DFT results

With perturbation theory (r2SCAN), we obtain for ordered Cu2Cd0.5Zn0.5SnS4 (P-42m, No. 111) an ε∞ used in AMSET of 9.7.
With r2SCAN+rVV10, we obtain for ScInTe3 (Cmc2_1, No. 36) (remark: or more) a largest principal value of the conduction-band effective mass tensor of 50 m_0.
With DFT (r2SCAN), we obtain for NiPtSi2 (P2_1/m, No. 11) a magnetization M of 0.00 μB/atom.
Calculations on Y9In3O2 (P-3m1, No. 164) with DFT (r2SCAN) (remark: the magnetic order is undecided) yield a maximum on-site magnetic moment of 0.16 Bohr magnetons, a magnetization of 0.11 T, a Fermi-level spin polarization magnitude of 15 % and a lowest energy among non-FM spin configurations, referenced to FM of 3 meV per magnetic atom.
With DFT (r2SCAN), we obtain for Ta3Ir4Al (P4/mmm) a median-to-maximum ratio of the plasma frequencies along the three principal axes of 1, a solar absorptivity of a planar surface of 47 %, a light transmittance τv of a layer of thickness 200 nm under daylight illumination of 0.00 %, a negative of the ratio of the real to the imaginary part of the permittivity at 555 nm of 0.00, a R(555 nm) of 51 % and a reflectance contrast between polarisations at 555 nm of 4 points.
With r2SCAN+rVV10, we obtain for a (001)-oriented Sc5GaTe4 surface (I4/m, No. 87) a γ_surf of 0.62 J/m².
With DFT (r2SCAN), we obtain for Sc2Nb3Ge3 (Amm2, No. 38) a ρ_calc of 6.77 g/cm^3, an E_compound − E_competing phases of 17 meV/atom, an atomisation energy per atom of 5.58 eV atom⁻¹ and a DOS at EF of 0.45 per eV per atom.
Calculations on YCu4P2 (P4_2/mnm, No. 136) with DFT (r2SCAN) yield a magnetization M of 0.00 μB/atom.
With DFT (r2SCAN), we obtain for LaOBr (P4/nmm, No. 129) a magnetization M of 0.00 μB/atom.
Calculations on Ti2Pt (Fd-3m, No. 227) with r2SCAN, quasi-harmonic to first order yield a r2SCAN-calculated average linear thermal expansivity at T = 300 K of 6.6 ppm/°C, an average linear thermal expansion coefficient from 300 to 1000 K calculated with r2SCAN of 6.8 ppm/°C, a r2SCAN Grüneisen parameter γ at 300 K of 1.41 and a thermal pressure coefficient αK_T at 300 K calculated with r²SCAN of 3.34 MPa/K.
Calculations on Cs2HfCl4F2 (C2/m, No. 12) with r2SCAN+rVV10 yield a cell volume per atom of 28.7 A^3/atom.
Calculations on stannite-type CuZn2InS4 with a fit to the RPA's screening (on r2SCAN's bands) yield a screening wavenumber of 1.26 Å⁻¹.
Calculations on η-carbide Mo6Fe6C with DFT (r2SCAN) yield a ρ_calc of 9.13 g/cm^3, an E_compound − E_competing phases of 68 meV/atom, an atomisation energy per atom of 5.30 eV atom⁻¹ and a DOS at EF of 0.72 per eV per atom.
With HSE06 with independent particles, we obtain for KBiO2 (C2/c) an ion-clamped IPA dielectric constant computed on HSE06 bands of 3.88 and a linear absorption coefficient at a wavelength of 248 nm from HSE06 hybrid-functional bands of 31.30 per μm.
With Boltzmann equation in r2SCAN, we obtain for PdIr2F9 (P321) (remark: without scattering by electrons or spins) a highest-to-lowest directional ratio of lattice thermal conductivity κl at 300 K obtained by solving the BTE with r2SCAN force constants of 1.77, a smallest principal value of the lattice thermal conductivity tensor at 300 K from the Boltzmann transport equation with r²SCAN of 3.04 W/m·K and a κl,avg at T = 300 K (r²SCAN) of 3.82 W/m·K.
With DFT (r2SCAN), we obtain for BiGe4Te5 (R-3m, No. 166) an enthalpy of formation of 0.01 eV atom⁻¹.
Calculations on MgCoZr(PO4)3 (R3c, No. 161) with r2SCAN+U yield a phonon mean free path at 50% cumulative lattice thermal conductivity at 300 K (BTE, r2SCAN+U) of 5.0 nm and a relative weight of four-phonon processes in the scattering of heat-conducting phonons at 300 K (r2SCAN+U Boltzmann transport) of 19.5 %.
Calculations on rhombohedral LaWN3 with hybrid DFT (HSE06) yield a theoretical E_gap of 1.95 eV. Experiment gives LaWN3 (R3c) a band gap of 1.2 eV (powder).
Calculations on GeP4S7 (P-3m1, No. 164) with r2SCAN with the gap of HSE06, with independent particles yield an imaginary part of the film's refractive index at 193 nm of 2.21 and an optical constant n of the film at a wavelength of 193 nm of 1.21.
With hybrid DFT (HSE06), we obtain for ordered LiTa0.75Nb0.25O3 (R3, No. 146) a static dielectric constant of 37.1.
With hybrid DFT (HSE06), we obtain for CdInSbTe (Pmn21) (temperature: 300) a phonon thermal conductivity in the direction of highest conductivity at 300 K from HSE06 Boltzmann transport calculations of 5.92 W/m·K, an average isotopically pure lattice thermal conductivity at 300 K (BTE, HSE06) of 5.64 W/m·K, a HSE06-BTE ratio of four-phonon to total scattering for heat-conducting modes at T = 300 K of 17.6 %, a thermal-conductivity-weighted median phonon mean free path at 300 K from HSE06 BTE calculations of 186.0 nm, a BTE-calculated a-axis lattice thermal conductivity κL at T = 300 K at the HSE06 level of 5.92 W/m·K and a κ_lat along the b axis at 300 K from the phonon Boltzmann equation in HSE06 of 5.12 W/m·K.
Calculations on ScVO (P4/nmm, No. 129) with DFT (r2SCAN) yield an enthalpy of formation of -2.15 eV atom⁻¹.
With r2SCAN+rVV10, we obtain for Ba2Hg3Sn (Cm, No. 8) a magnetization M of 0.00 μB/atom.
Calculations on matlockite-type NdOCl (temperature: 300, mass of: O, mass: 22.0) with Boltzmann equation in r2SCAN, with O's mass set to 22 yield a coherence fraction κC/(κP + κC) at 300 K from r2SCAN BTE calculations with one element's mass modified of 2.41 %, a relative weight of four-phonon processes in the scattering of heat-conducting phonons at 300 K after changing the mass of one atomic species (r2SCAN Boltzmann transport) of 8.5 %, a phonon MFP at 50% κL accumulation at 300 K from the r2SCAN BTE with the atomic mass of one element modified of 12.8 nm, an a-axis lattice thermal conductivity κ_lat at 300 K with mass substitution on one element (r2SCAN, phonon BTE) of 7.18 W/m·K, a r2SCAN lattice thermal conductivity κ_lat in the b direction at 300 K from the Boltzmann transport equation with one element's mass altered of 7.18 W/m·K and a κL along c at 300 K (r2SCAN BTE, mass of one atomic species changed) of 2.04 W/m·K.
With r2SCAN+rVV10 with the gap of HSE06, with independent particles, we obtain for Ba5Cd2Sb4O2 (C2/m, No. 12) (gap: HSE06) a thickness giving an optical density (OD) of 3 at a wavelength of 193 nm of 63 nm, an optical constant n of the film at a wavelength of 193 nm of 1.28 and an imaginary part of the film's refractive index at 193 nm of 1.75.
With hybrid DFT (HSE06), we obtain for HfF4 (P42/m) a BTE-calculated a-axis lattice thermal conductivity κL at T = 300 K at the HSE06 level of 4.50 W/m·K, a κ_lat along the b axis at 300 K from the phonon Boltzmann equation in HSE06 of 4.50 W/m·K, a lattice thermal conductivity along the c axis at 300 K (BTE, HSE06) of 7.41 W/m·K, a thermal-conductivity-weighted median phonon mean free path at 300 K from HSE06 BTE calculations of 25.4 nm, an average isotopically pure lattice thermal conductivity at 300 K (BTE, HSE06) of 5.50 W/m·K and a HSE06-BTE ratio of four-phonon to total scattering for heat-conducting modes at T = 300 K of 4.8 %.
With hybrid DFT (HSE06), we obtain for PbAl2O4 (Ama2, No. 40) a theoretical E_gap of 5.32 eV.
Calculations on MgZnPtO4 (Imma, No. 74) with DD-r2SCANH with spin-orbit coupling yield a theoretical E_gap of 3.34 eV.
With Slack's formula on r2SCAN+rVV10's elastic constants, we obtain for AgIn2AsTe2 (I-4m2, No. 119) a κL (Slack, 300 K) of 1.3 W/m·K.
Calculations on PrPd2Sn4 (Cmcm, No. 63) with r2SCAN+rVV10, with independent particles yield an imaginary part of the film's refractive index at 365 nm of 2.84 and an optical constant n of the film at a wavelength of 365 nm of 2.34.
With r2SCAN+rVV10, we obtain for a (101)-oriented BiOS surface (Cmce, No. 64) an ionization energy of 4.81 eV.
With DFT (r2SCAN), we obtain for the (20-21) surface of Ca2ZnGe3 (P6/mmm) a γ_surf of 0.58 J/m².